Computed values

With DFT-r2SCAN, we obtain for B33 HfPt (space group Cmcm, no. 63) an average volume per atom of 18.7 A^3/atom. Experimentally, HfPt (Pm-3m) has a volume of 16.85 Å³/atom (diffraction).
With DFT-r2SCAN, we obtain for Y6Ga2Al (space group Pnma) (remark: the magnetic order is undecided) a total magnetic moment per atom of 0.27 Bohr magnetons per atom.
With r2SCAN+rVV10, we obtain for the (100) surface of Tl2PbZrSe4 (space group C2/c) (remark: may be polar) a surface energy γ of 0.71 J/m².
Calculations on La5Bi4Te (space group Immm) with r2SCAN+rVV10 yield a K0 of 55 GPa.